Q: What does DFT-LDA give for Zn2MgS3 in Cc, #9?
A: The lattice constant a is 6.611 Å, the lattice constant b is 11.49 Å, the lattice constant c is 6.599 Å, the density is 3.528 g/cm³, the mean distance to the nearest neighbour is 2.317 Å and the β of the conventional cell is 109.3 °.

Q: What does r2SCAN meta-GGA give for Zn4TeSe2S in P-42m, #111?
A: The lattice constant a is 5.703 Å, the lattice constant c is 5.724 Å, the density is 5.165 g/cm³, the mean distance to the nearest neighbour is 2.427 Å and the mean distance from Zn to its 4 nearest neighbours is 2.475 Å.

Task: estimate the DFT (PBEsol) result for MgSc2Se4 in I41/amd.
Answer: lattice constant a 7.853 Å and lattice constant c 11.08 Å

Task: estimate the rev-vdW-DF2 result for Bi substituting for Se (next to 3 Zr) in ZrMoSe2Te2 in P3m1 (1 in 8).
Answer: lattice constant a 3.529 Å, lattice constant c 13.97 Å, mean distance from the doped site to its 3 nearest neighbours 3.039 Å and change in volume per atom 0.468 %

Q: What does DFT (PBEsol) give for a Ga-for-Al substitution (GaAl) (site 1 of 2) in Al2Zr3Hf3N2 in Amm2, #38 (Ga doping level: 16.7%)?
A: The lattice constant a is 8.850 Å, the lattice constant b is 3.313 Å, the lattice constant c is 11.36 Å, the mean distance from the doped site to its 8 nearest neighbours is 2.848 Å and the change in volume per atom is -0.350 %.

Q: What does DFT (PBEsol) give for ordered InP0.5As0.5 in Cm, #8?
A: The lattice constant a is 15.67 Å, the lattice constant b is 4.225 Å, the lattice constant c is 10.08 Å, the density is 5.204 g/cm³, the mean distance to the nearest neighbour is 2.575 Å and the β of the conventional cell is 105.7 °.

When Be2KBO3F2 (R32) is measured, a = 4.429 Å (R32 layered structure, 300 K, synchrotron powder XRD).
Q: What does DFT (PBEsol) give for Be2KBO3F2 in R32, #155?
A: The lattice constant a is 4.431 Å and the lattice constant c is 18.81 Å.

Task: estimate the DFT (PBE) result for NiPd2PtGe4 in Pm, #6.
Answer: lattice constant a 5.692 Å, lattice constant b 3.631 Å, lattice constant c 6.180 Å and β of the conventional cell 90.03 °

Task: estimate the DFT (PBE) result for B2NP in Cm, #8.
Answer: lattice constant a 15.00 Å, lattice constant b 2.907 Å and lattice constant c 5.076 Å

Task: estimate the DFT (PBEsol) result for TiGeO4 in Cmmm.
Answer: lattice constant a 6.405 Å, lattice constant b 6.431 Å, lattice constant c 2.893 Å, density 5.142 g/cm³, mean distance to the nearest neighbour 1.913 Å and shortest distance between two atoms 1.898 Å

Q: What does DFT (PBEsol) give for Al4CuRu in R-3m, #166?
A: The lattice constant a is 4.084 Å, the lattice constant c is 20.29 Å, the density is 4.633 g/cm³, the mean distance to the nearest neighbour is 2.502 Å and the shortest distance between two atoms is 2.498 Å.

Measurements on CdO (Fm-3m) find a = 4.696 Å (diffraction) and a density of 8.2 g/cm³ (rock-salt).
Q: What does r2SCAN meta-GGA give for CdO in Fm-3m?
A: The lattice constant a is 4.724 Å, the density is 8.088 g/cm³, the mean distance to the nearest neighbour is 2.362 Å and the mean distance from Cd to its 6 nearest neighbours is 2.362 Å.

Q: What does PBE+D3(BJ) give for ordered GaTe0.5Se0.5 in R3m, #160?
A: The lattice constant a is 3.936 Å, the lattice constant c is 24.16 Å, the density is 5.317 g/cm³, the mean distance to the nearest neighbour is 2.512 Å and the mean spacing of the layers is 8.053 Å.

Q: What does PBE+D3(BJ) give for a Hg-for-In substitution (HgIn) in ordered In0.5Ga0.5Se in P-6m2, #187 (site fraction 1/8)?
A: The lattice constant a is 3.903 Å, the lattice constant c is 16.13 Å, the mean distance from the doped site to its 4 nearest neighbours is 2.700 Å and the change in volume per atom is -1.360 %.

Q: What does DFT (PBE) give for ordered PbS0.8Te0.2 in R-3m, #166?
A: The lattice constant a is 4.321 Å, the lattice constant c is 52.96 Å, the density is 7.513 g/cm³, the mean distance to the nearest neighbour is 3.034 Å and the shortest distance between two atoms is 3.008 Å.

Measurements on VFe (Pm-3m) find a = 2.91 Å (diffraction).
Q: What does DFT (PBEsol) give for VFe in Pm-3m?
A: The lattice constant a is 2.838 Å, the density is 7.755 g/cm³, the mean distance to the nearest neighbour is 2.458 Å and the shortest distance between two atoms is 2.458 Å.